Within PET-OMAD-S (machine-learned potential), SiC (space group P63mc) is found to have a volume of 10 Å³/atom. In experiments on SiC (R3m), the volume is 10.33 Å³/atom (diffraction).